Computed values

| formula | space group | system | experimental value | theory | result |
|---|---|---|---|---|---|
| ordered In0.2Ga0.8P0.8Sb0.2 | Imm2 | under biaxial strain of +1% in the (001) plane | - | HSE06 | lattice constant a 4.029 Å; lattice constant b 20.42 Å; lattice constant c 5.592 Å; density 4.614 g/cm³; mean distance to the nearest neighbour 2.420 Å; shortest distance from Sb to its first shell of neighbours 2.634 Å |
| Ag2ZnGa2S5 | Cm | - | - | r2SCAN | lattice constant a 20.08 Å; lattice constant b 3.773 Å; lattice constant c 5.807 Å; density 4.579 g/cm³; mean distance to the nearest neighbour 2.323 Å; β of the conventional cell 106.8 ° |
| C8H6N2O2S4 | P-1 | at 3 GPa | C8H6N2O2S4 (P-1): a = 4.733, b = 5.627, c = 10.879 Å (single crystal, 298 K, single-crystal X-ray diffraction, on the paper's own axes) | HSE06+D3 | lattice constant a 4.523 Å; lattice constant b 5.410 Å; lattice constant c 9.869 Å; density 2.028 g/cm³; mean distance to the nearest neighbour 1.290 Å; shortest distance from N to its first shell of neighbours 1.362 Å |
| ordered Hf0.5Ti0.5Pd2 | Cmmm | - | - | PBEsol | lattice constant a 4.681 Å; lattice constant b 8.616 Å; lattice constant c 4.674 Å; density 11.49 g/cm³; mean distance to the nearest neighbour 2.712 Å |
| BeAg2SnTe4 | Ama2 | - | - | r2SCAN | lattice constant a 8.888 Å; lattice constant b 8.960 Å; lattice constant c 12.31 Å; density 5.786 g/cm³; mean distance to the nearest neighbour 2.612 Å |
| Ag2HgGeSOTe2 | P1 | under biaxial strain of +1% in the (001) plane | - | PBEsol | lattice constant a 5.246 Å; lattice constant b 6.009 Å; lattice constant c 6.865 Å; density 7.076 g/cm³; mean distance to the nearest neighbour 2.293 Å; longest distance from Ag to its first shell of neighbours 2.990 Å |
| Ta2VWN4 | P3m1 | under biaxial strain of -3.6% in the (0001) plane | - | r2SCAN | lattice constant a 2.759 Å; lattice constant c 11.57 Å; density 14.21 g/cm³; mean distance to the nearest neighbour 2.128 Å; shortest distance from N to its first shell of neighbours 2.043 Å; longest distance from N to its first shell of neighbours 2.220 Å |
| NpOs2Si2 | I4/mmm | - | - | PBEsol | lattice constant a 4.108 Å; lattice constant c 9.620 Å; density 13.78 g/cm³; mean distance to the nearest neighbour 2.536 Å |